Computed values

Crystal & Space group & System & Functional & Remark & Result & measured \\
\hline
orthorhombic HgF$_{2}$ (mercury(II) fluoride) & Pnma, no. 62 & +3% axial strain in the [100] direction & r²SCAN & - & calculated band gap 1.36 eV & - \\
rhombohedral CaBaF$_{2}$ & R-3m, no. 166 & - & DFT-LDA & - & bulk modulus 54 GPa & - \\
orthorhombic CoMnLa$_{2}$Si$_{6}$ & Amm2, no. 38 & (001) plane strained biaxially by -2.25%, remaining dimensions unchanged & r²SCAN & - & mean distance to the nearest neighbour 2.404 Å; shortest distance from Si to its first shell of neighbours 2.247 Å; longest distance from Si to its first shell of neighbours 2.278 Å & - \\
tetragonal PdCoZr$_{4}$ & P4/mmm, no. 123 & - & GGA-PBEsol & without LO-TO splitting & highest zone-center phonon frequency 224 cm⁻¹ & - \\
KNa2TlBrCl3 & Pm & -1.5% biaxial strain in the (001) plane & r²SCAN & - & volume 27.5 Å³ per atom & - \\
antiperovskite InLa$_{3}$O & - & at p = 1 GPa & r²SCAN & - & lattice constant a 5.063 Å; density 7.007 g/cm³; mean distance to the nearest neighbour 2.741 Å; shortest distance from O to its first shell of neighbours 2.531 Å; longest distance from O to its first shell of neighbours 2.531 Å; change in volume -1.361 % & InLa3O (Pm-3m) at ambient pressure: a = 5.19 Å (powder) \\
beta-MoGe2 & I4/mmm & +1.6% uniaxial strain along [001] & HSE & - & volume 15.0 Å³ per atom & unstrained MoGe2 (Pnma): volume 15.65 Å³/atom (diffraction) \\
trigonal SnSrSO$_{6}$ & P312, no. 149 & - & r²SCAN+rVV10 & - & formation energy -1.83 eV per atom & - \\